First-principles data

| Formula | Symmetry | Case | Functional | Result | experiment |
|---|---|---|---|---|---|
| ordered Hf₀.₅Zr₀.₅O₂ | Cmmm | - | PBE | ΔHf -3.41 eV/atom | - |
| cubic perovskite calcium stannate | - | - | r2SCAN | calculated bandgap energy 2.53 eV | CaSnO3 (Pnma): band gap 4.4 eV (powder, diffuse reflectance) |
| MgAg₄Cd₂Sn | R3̄m | uniaxially strained by -1.5% along [0001] | TPSS | calculated bandgap energy 0.00 eV | - |
| Cd₆S₂SeTe₃ | Cm | - | PBE0@PBE | calculated bandgap energy 2.07 eV | - |